Q: What does SevenNet-0 (machine-learned potential) give for orthorhombic ZrP2O7 (space group Pnnm)?
A: The V/N is 16.1 A^3/atom.
Experimentally, ZrP2O7 (Pbca) has a volume of 14.01 Å³/atom (diffraction).